Simulation summary

PbCu2O2 in C2/c, monoclinic
functional: MS2
calculated band gap Eg: 0.42 eV
experimental value: band gap 1.7 eV (powder, optical measurement)

K4Ge(P2S6)2 in C2/c, monoclinic, after r2SCAN+rVV10 structural relaxation
functional: HSE06
calculated band gap Eg: 3.18 eV
experimental value: K4Ge(P2S6)2 (monoclinic): band gap 3.0 eV (single crystal)

BiCdO2Cl in P21/m, on the r2SCAN+rVV10 structure
functional: evGW0
calculated band gap Eg: 4.82 eV

chalcopyrite CuGaS2, structure from r2SCAN relaxation
functional: CAM-B3LYP
calculated band gap Eg: 4.89 eV
experimental value: band gap 2.43 eV

demicheleite-(I) (BiSI)
functional: PBE0
remark: it relaxed far from the starting structure
calculated band gap Eg: 3.23 eV
experimental value: band gap 1.59 eV

KOH in P21/c, monoclinic
functional: optB88-vdW
calculated band gap Eg: 3.93 eV

orthorhombic LuFeO3 in Pnma, orthorhombic
functional: r2SCANh
calculated band gap Eg: 3.11 eV
experimental value: optical gap 2.06 eV (orthorhombic perovskite, powder, UV-visible absorbance)

inverse spinel CoGa2O4 in Imma, orthorhombic, based on the r²SCAN + U crystal structure
functional: G0W0 from r2SCAN+U with spin-orbit coupling
calculated band gap Eg: 2.68 eV
experimental value: CoGa2O4 (spinel, Fd-3m): optical gap 3.55 eV (single crystal, ellipsometry)